First-principles data

At the PBE level, F6Li2MgMn (#146) shows a largest atomic moment of 4.16 μB, a magnetisation of 0.00 T and a lead of parallel spins over the best other order of -25 meV per magnetic atom.

According to r2SCAN, CoMn2NiSe4 (#1) has a calculated band gap of 0.32 eV.

According to PBE, F6LiNaSi (#216) has a density of 2.70 g/cm³, an energy above competing phases of 33 meV/atom and a cohesive energy of 4.65 eV/atom.

At the HSE06 level, F5RbSbTl (#8) shows a calculated least direct gap of 4.67 eV.

According to r2SCAN, Ag2CrO2 (#164) has a density of 7.64 g/cm³, an energy above competing phases of 7 meV/atom, a cohesive energy of 4.31 eV/atom and a states at Fermi level of 0.35 per eV per atom.

According to r2SCAN, Co2InSe3 (#119) has a magnetic moment of 0.00 μB per atom.

According to HSE06, double perovskite O6ScSr2Ta (#14) has a magnetic moment of 0.00 μB per atom.

At the PBE level, F6PbZn (#148) shows a volume of 15.4 Å³ per atom. Experiment gives F6PbZn (R-3) a volume of 13.86 Å³/atom (diffraction).

At the r2SCAN level, Be2NiSiW2 (#63) shows a magnetic moment of 0.00 μB per atom.

According to HSE06, BaCdO8S2 (#5) has a calculated band gap of 6.38 eV.

At the r2SCAN level, potassium hexaiodotellurate (#87) shows a formation energy of -0.85 eV per atom.

According to r2SCAN, CuSiTb (#194) (remark: 4f moments left out) has a magnetic moment of 0.00 μB per atom. Measurements on CuSiTb (AlB2 type, P6/mmm) find a saturation moment per atom of 2.43 μB.

At the r2SCAN level, InRh2Ti2 (#127) shows a density of 8.50 g/cm³, an energy above competing phases of 25 meV/atom, a cohesive energy of 5.22 eV/atom and a states at Fermi level of 0.77 per eV per atom.

At the r2SCAN+rVV10 level, PaOF3 (P3) shows a formation energy of -3.94 eV per atom.

At the PBE level, F6KLuPb (#159) shows a formation energy of -3.17 eV per atom.

According to PBE, AgF4Mn (#109) has a largest atomic moment of 3.16 μB, a magnetisation of 0.51 T and a lead of parallel spins over the best other order of 2 meV per magnetic atom.

At the HSEsol level, Bi3LiMg3Sr (#160) shows a calculated band gap of 1.09 eV.

According to PBE, AcCdCsTe3 (#63) has a formation energy of -1.17 eV per atom.

According to r2SCAN+D4, ordered PBr0.5Cl3.5 (#8) has a density of 2.22 g/cm³ and an energy above competing phases of 31 meV/atom.

At the PBE level, Ga3Ni5Tb4 (#6) shows a formation energy of -0.56 eV per atom.

At the PBE level, full-Heusler Co2ScSn shows a largest atomic moment of 0.68 μB, a magnetisation of 0.21 T, a size of the spin polarisation at Fermi level of 78 % and a lead of parallel spins over the best other order of 17 meV per magnetic atom. Measurements on it find an ordered moment of 0.55 μB (for Co, magnetization at 5 K) and a saturation moment per atom of 0.255 μB (at 4.2 or 5 K).

At the HSE06 level, Nb2O8Rb3Sc (#164) shows a calculated band gap of 5.60 eV.

According to PBE, GeNa2O4Zn (#7) has a magnetic moment of 0.00 μB per atom.

According to r2SCAN+rVV10, AuSe3Tl (#15) has a density of 7.83 g/cm³ and a cohesive energy of 3.01 eV/atom.

At the r2SCAN+rVV10 level, TlMn3AlO8 (R-3m) shows a shear modulus of 34 GPa and a Young's modulus of 88 GPa.

According to r2SCAN+rVV10, FeSc4I4 (Ibam) has a magnetic moment of 0.00 μB per atom.

According to HSE06, Cs2BiTaO6 (Fm-3m) has a calculated band gap of 1.00 eV.

According to PBE, Th2S3-type titanium(III) oxide has a density of 5.20 g/cm³, an energy above competing phases of 25 meV/atom and a cohesive energy of 6.85 eV/atom. As measured, Ti2O3 (R-3c) has a cohesive energy of 6.641 eV per atom (heats of formation). As measured, Ti2O3 (trigonal, R-3c) has a density of 4.6 g/cm³.

According to r2SCAN+U+rVV10, Cl11I4Mn2Na11 (#119) has an energy above competing phases of 50 meV/atom.

At the r2SCAN+rVV10 level, AgCl6CuRb2 (#225) shows a volume of 23.9 Å³ per atom.

At the r2SCAN level, AlLaMg(001) surface (#74) shows a work function of 2.93 eV.

At the r2SCAN level, LiBeGe (P-6m2) shows a formation energy of -0.13 eV per atom.